We ran DFT-PBE on tetragonal cupric oxide (space group #131) and found that its volume is 11 Å³ per atom. When CuO (C2/c) is measured, the volume is 10.11 Å³/atom (diffraction).

When Si (space group Ia-3) is calculated with modified Tersoff (force field), the volume is 18 Å³ per atom. In experiments on it, the volume is 18.26 Å³/atom (diffraction).

When monoclinic Al2GaLaSb4 (space group #8) is calculated with PET-MAD-S 1.6 (machine-learned potential), the volume is 31 Å³ per atom.

When orthorhombic As2GeSTe3 (space group #44) (pressure: 3 GPa) is calculated with DFT-PBE, the volume is 26 Å³ per atom.

When tetragonal ordered GaP0.5As0.25Sb0.25 (space group #82) (+0.8% (110) biaxial strain) is calculated with PET-MAD-S 1.6+D3(BJ) (machine-learned potential), the volume is 23 Å³ per atom.

We ran DFT-PBE on orthorhombic INV (space group #65) (pressure: 6 GPa) and found that its volume is 16 Å³ per atom.

We ran DFT-PBEsol on rhombohedral ordered In0.5Ga0.5P0.5Sb0.5 (space group #160) (ε_[0001] = +1.5%, uniaxial) and found that its volume is 27 Å³ per atom.

When tetragonal ordered Si0.5Ge0.25Sn0.25 (space group #115) (+0.5% (110) biaxial strain) is calculated with PET-MAD-S 1.6 (machine-learned potential), the volume is 24 Å³ per atom.

We ran rigid-ion Morse (force field) on cubic titanium orthosilicate (space group #216) (pressure: 2 GPa) and found that its volume is 20 Å³ per atom.

When monoclinic ordered W0.125Mo0.875 (space group #10) (+1.6% (100) biaxial strain) is calculated with MACE-MPA-0 (machine-learned potential), the volume is 16 Å³ per atom.

We ran DFT-PBEsol on orthorhombic BiCuSeTe (space group #26) (+3% (100) biaxial strain) and found that its volume is 28 Å³ per atom.

When NbN (space group Fm-3m) is calculated with DFT-PBE, the volume is 11 Å³ per atom. When it is measured, the volume is 10.47 Å³/atom (diffraction).

When orthorhombic Nb2Ta (space group #69) is calculated with DFT-PBE, the volume is 18 Å³ per atom.

When zinc-blende AlP (space group F-43m) is calculated with DFT-PBE, the volume is 21 Å³ per atom.

When trigonal CrHfN3Zr (space group #156) is calculated with DFT (r2SCAN), the volume is 11 Å³ per atom.

We ran DFT-PBE on Ta2Ni3Ge (space group P63/mmc) and found that its volume is 13 Å³ per atom.